Within r²SCAN+rVV10, PbGeTeO6 (space group P312) is found to have a volume of 13.6 Å³/atom. Cu2STe (space group I-42d) was studied in DFT-LDA, where its volume equals 20.0 Å³/atom. Within GGA-PBEsol, Bi2AsS2 (space group C2/m) is found to have a volume of 24.8 Å³/atom. Within r²SCAN+D4, Mg2Cd3S5 (space group R-3m) is found to have a volume of 19.0 Å³/atom. Within MACE-MPA-0 (machine-learned potential), BeCdSn2As4 (space group I-42m) is found to have a volume of 25.7 Å³/atom. Within r²SCAN, Cd4MgSTe2Se2 (space group C2/m) is found to have a volume of 24.2 Å³/atom. Within r²SCAN, CsKPdH2 (space group I4mm) is found to have a volume of 24.5 Å³/atom. KLaYMnO5 (space group Imm2) was studied in HISS, where its volume equals 14.2 Å³/atom. Ru3GeSi2 (space group P4/mmm) was studied in PET-MAD-S 1.6 (machine-learned potential), where its volume equals 12.8 Å³/atom. Within GGA-PBEsol, WPd3Au (space group Cm) is found to have a volume of 15.0 Å³/atom. Au2Ag3Pd5Sn2 (space group Cm) was studied in GGA-PBEsol, where its volume equals 16.5 Å³/atom. Ba2SrInGaSn2 (space group P1) was studied in GGA-PBEsol, where its volume equals 34.1 Å³/atom. BaSrPtZn (space group R3m) was studied in GGA-PBEsol, where its volume equals 33.8 Å³/atom. Within r²SCAN, KCuSe (space group P6_3/mmc) is found to have a volume of 24.1 Å³/atom. As measured, KCuSe (P63/mmc) has a volume of 24.06 Å³/atom (diffraction). Within PET-OMat-S (machine-learned potential), Na2MoWIn4F12 (space group I4/mmm) is found to have a volume of 17.2 Å³/atom. Within PET-OMAD-S (machine-learned potential), MgBeHg6S8 (space group F-43m) is found to have a volume of 23.2 Å³/atom. Within GGA-PBEsol, Ti3Sn5O16 (space group C2) is found to have a volume of 11.3 Å³/atom. Within SevenNet-l3i5 (machine-learned potential), Ca4Mg (space group P-421c) is found to have a volume of 39.8 Å³/atom. TaNbRu (space group Fmm2) was studied in DFT-LDA, where its volume equals 15.9 Å³/atom. FeCoNi3 (space group I4mm) was studied in r²SCAN+rVV10, where its volume equals 10.7 Å³/atom. Within PET-OMat-S (machine-learned potential), Mo3CAs (space group Cmcm) is found to have a volume of 13.8 Å³/atom. Within GGA-PBEsol, Ta3PdPt2 (space group P4/mmm) is found to have a volume of 15.9 Å³/atom. In3As2P (space group Cmc2_1) was studied in SOGGA, where its volume equals 26.9 Å³/atom. Within r²SCAN, Sr4Ni4Sb3AsN2 (space group P1) is found to have a volume of 21.1 Å³/atom.